Simulation summary

DFT (LDA) run on Co3IrSb4P4 in P1 (remark: doubtful: it includes the strain energy of another functional's geometry) finished: energy of mixing from IrSbP and CoSbP in the P21/c structure = 16.53 meV/atom
EAM (force field) run on Ti2CuAl3 in P3m1 finished: elastic constant C44 = 18.42 GPa, Poisson's ratio (Hill average) = 0.348
DFT (r2SCAN) run on Cr4AlTe8 (001) surface in F-43m, film thickness 5.5 Å finished: surface energy = 0.30 J/m²
DFT (r2SCAN) run on MnNi5P in P4/mmm, P_Mn^{0} center, 28-atom host supercell, chemical potentials taken from the elemental phases finished: formation energy = -0.22 eV
MS-B86bl run on Y4In2O in P21/m, P_O center, 1/4 substitution finished: density of states within about 0.4 eV of the Fermi level = 0.666 states/eV per atom
DFT (r2SCAN) run on BaPd6Ge4 in P-6m2, Sn_Ge center (9-fold site), 1/12 substitution finished: density of states within about 0.4 eV of the Fermi level = 0.410 states/eV per atom
hybrid DFT (HSE06) run on Sc3Zr in C2/m finished: density of states within about 0.4 eV of the Fermi level = 1.211 states/eV per atom
TM run on MgScGa (100) surface in Pnma, film thickness 13.0 Å finished: work function = 2.95 eV
HSE12 run on Nb4Mn4Ni4AlGa3 in P-43m finished: computed band gap = 0.00 eV
MACE-MPA-0 (machine-learned potential) run on Hf5Te4 (101) surface in I4/m, film thickness 7.0 Å finished: surface energy = 1.01 J/m²
DFT (r2SCAN) run on VCo3Ni2 in C2/m (remark: doubtful) finished: formation energy = -0.05 eV per atom
PET-OMat-S (machine-learned potential) run on VRh in Cmmm finished: volume = 13.7 Å³ per atom; vs measured: VRh (P4/mmm): volume 13.58 Å³/atom (diffraction)
hybrid DFT (HSE06) run on CuS2 in R-3m finished: density of states within about 0.2 eV of the Fermi level = 0.355 states/eV per atom, mean Fermi velocity = 7.240 10⁵ m/s
DFT (r2SCAN) run on TiTaC in R3m, neutral Ti-on-Ta antisite (site 1 of 2), 24-atom cell finished: density of states within about 0.4 eV of the Fermi level = 0.600 states/eV per atom
BEEF-vdW run on RuCo2Cu in P4/mmm, neutral Ru-on-Cu antisite, 32-atom cell, from the pure elements (remark: doubtful: it includes the strain energy of another functional's geometry) finished: formation energy = 0.04 eV
hybrid DFT (HSE06) run on CaAu2AgZn2 in P-3m1, Li_Zn center, 1/12 substitution finished: density of states within about 0.4 eV of the Fermi level = 0.332 states/eV per atom
rVV10 run on 4H-SnS2 in P63mc, Ag substituting for Sn, 1 in 8 (remark: doubtful: the moment doesn't fit the electron count, so bands are partly filled on this k-mesh) finished: net spin moment of the cell = 0.802 μB, largest spin moment on one atom = 0.122 μB
r²SCAN+rVV10 run on Ni2CuTeS5 in Cm (remark: doubtful: it includes the strain energy of another functional's geometry) finished: formation energy = -0.25 eV per atom
rVV10 run on Sn3S3Se2Te in Cm, sheet, 2 layers finished: density of states within about 0.2 eV of the Fermi level = 0.180 states/eV per atom
DFT (r2SCAN) run on ordered CdS0.2Te0.8 in Cm finished: lattice constant a = 7.838 Å, lattice constant b = 22.76 Å, lattice constant c = 4.540 Å
SevenNet-l3i5 (machine-learned potential) run on Au3Ag12Cu in P4/mmm, Ni_Au center (site 1 of 2), 1/6 substitution finished: substitution energy = 1.01 eV
hybrid DFT (HSE06) run on Cd4SnSe5 in C2/m, neutral Sn-on-Se antisite (site 1 of 3), 30-atom cell finished: density of states within about 0.4 eV of the Fermi level = 0.143 states/eV per atom
DFT (r2SCAN) run on Mg2CuInS4 in I-42m, Cd_Cu center, 1/4 substitution finished: computed widest gap near the Fermi level = 1.206 eV, computed gap between filled and empty levels = 0.000 eV
PBEsol+D3 run on In2Bi2Se5 in P-3m1, Pb substituting for In, 1 in 14 (remark: doubtful: it includes the strain energy of another functional's geometry) finished: substitution energy = 0.14 eV
DFT (PBEsol) run on Mg3Zn3Se5O in R32 finished: formation energy = -0.91 eV per atom
DFT (r2SCAN) run on Ni3Cu2Ga in Cmmm, v_Ni^{0} center (next to 6 Cu, 2 Ga and 4 Ni), 36-site supercell finished: mean outward shift of the defect site's first shell of neighbours = -0.027 Å, largest shift of a host atom = 0.065 Å
DFT (PBEsol) run on RhPt2Bi4 in C2/m finished: density of states within about 0.4 eV of the Fermi level = 0.495 states/eV per atom
DFT (PBEsol) run on Sc4Ga2Ge3O15 in Cc finished: volume = 12.1 Å³ per atom
hybrid DFT (HSE06) run on La3Ag2Zn (101) surface in P4/mmm, film thickness 10.6 Å finished: computed band gap = 0.00 eV
r²SCAN+D3(BJ) run on 2H-WS2 in P63/mmc, Te_W center, 1/8 substitution finished: substitution energy = 6.49 eV
DSH run on CsRbLa2O4 in P-6m2, Sr_La center, 1/8 substitution finished: computed widest gap near the Fermi level = 4.153 eV, net spin moment of the cell = 1 μB, largest spin moment on one atom = 0.206 μB
HISS run on Nb2TiMoC4 in I-4m2 finished: density of states within about 0.4 eV of the Fermi level = 0.319 states/eV per atom